{"compound": "CsZnAs", "space_group": "P4/nmm", "method": "HSE06", "calculated minimum direct band gap [eV]": 0.514}
{"compound": "VAgGa2", "space_group": "P4/mmm", "method": "rMS-RPBEl", "formation energy from the elements [eV/atom]": -0.14}
{"compound": "CaAl2P2", "space_group": "R-3m", "method": "HSE06", "V/N [A^3/atom]": 21.3}
{"compound": "W₃Ta₂Zr", "space_group": "P4/mmm", "system": "on the lattice of ZrTa2Nb3", "method": "PBEsol", "ρ(300 K) [micro-ohm cm]": 16.9}
{"compound": "AlInO2", "space_group": "I4mm", "method": "HSE06", "V/N [A^3/atom]": 15.0}
{"compound": "C15 ZrCo2", "space_group": "Fd-3m", "system": "+1.6% uniaxial strain along [001], other dimensions held", "method": "WC", "density of electronic states g(E) within roughly 0.2 eV on either side of the Fermi level [states/eV per atom]": 1.298}
{"compound": "H₂AlBr₅", "space_group": "P1", "method": "r2SCAN+D3(BJ)", "formation energy from the elements [eV/atom]": -0.92}
{"compound": "MoMnF₆", "space_group": "R-3", "method": "r2SCAN+rVV10", "formation energy from the elements [eV/atom]": -2.79}
{"compound": "Mg₃S₂Se", "space_group": "R3m", "method": "LAK", "calculated band gap [eV]": 3.88}
{"compound": "CoV₂C", "space_group": "R3m", "method": "MS2", "net magnetic moment μ [μB/atom]": 0.25}
{"compound": "SnZrBa₂O₆", "space_group": "I4/m", "method": "r2SCAN-L", "calculated minimum direct band gap [eV]": 4.489, "experimental value": "BaZr0.5Sn0.5O3 (alloy, Pm-3m): band gap = 4.2 eV (UV-vis diffuse reflectance at room temperature)"}
{"compound": "ZrHfS3Te", "space_group": "P3m1", "method": "rVV10", "V/N [A^3/atom]": 25.2}
{"compound": "SnAgTi", "space_group": "P6₃/mmc", "method": "r2SCAN+SOC", "V/N [A^3/atom]": 18.8}
{"compound": "AuBa₂Sb", "space_group": "Fm-3m", "method": "PET-OMAD-S (machine-learned potential)", "bulk modulus K [GPa]": 35}
{"compound": "Mo₃Nb", "space_group": "Fm-3m", "method": "rMS-RPBEl", "formation energy from the elements [eV/atom]": -0.09}
{"compound": "Cd₂MgS₂Te", "space_group": "Imm2", "method": "PBEsol", "unit cell dimension a [Å]": 4.247, "cell length b [Å]": 12.72, "c-axis lattice parameter [Å]": 5.985, "crystal density [g cm⁻³]": 4.528, "average nearest-neighbour interatomic distance [Å]": 2.524, "average distance from S to its 4 nearest neighbors [Å]": 2.518}
{"compound": "GaInSSe", "space_group": "Pmn2₁", "method": "vdW-DF2", "remark": "doubtful: it relaxed to a cell whose proportions differ from the given one's by over 8%", "harmonic mean of the directional hole effective masses [mₑ]": 0.521}
{"compound": "ThAg₂Rb₂S₄", "space_group": "C2/m", "system": "on the lattice of K2Ag2ThS4", "method": "PBEsol", "lowest zone-center optical phonon frequency (negative if imaginary) [1/cm]": 63.16, "mean high-frequency relative permittivity": 5.774, "isotropically averaged refractive index n(λ → ∞)": 2.403}
{"compound": "1T-HfSe2", "space_group": "P-3m1", "system": "-1.2% biaxial strain in the (0001) plane", "method": "HSE06+D3(BJ)", "calculated minimum direct band gap [eV]": 2.201, "experimental value": "unstrained HfSe2 (1T, P-3m1): smallest direct gap = 2.02 eV (reflectivity)"}
{"compound": "Zn₄AuZr", "space_group": "P6/mmm", "method": "AM05", "calculated band gap [eV]": 0.00}
{"compound": "pyrite-type lead dioxide", "system": "+3% shear strain between [110] and [001]", "method": "PBEsol", "remark": "without LO-TO splitting", "ω_max(Γ) [1/cm]": 538, "experimental value": "unstrained PbO2 (P42/mnm): highest zone-centre phonon = 653 cm⁻¹ (Raman)"}
{"compound": "V₂ZnN₄", "space_group": "Fd-3m", "method": "PBEsol", "remark": "without LO-TO splitting", "ω_max(Γ) [1/cm]": 790}
{"compound": "Cs₂AsF₅", "space_group": "I4mm", "method": "PBEsol", "V/N [A^3/atom]": 22.3}
{"compound": "BiRbKCsF₆", "space_group": "R3", "method": "HSE06", "calculated band gap [eV]": 6.32}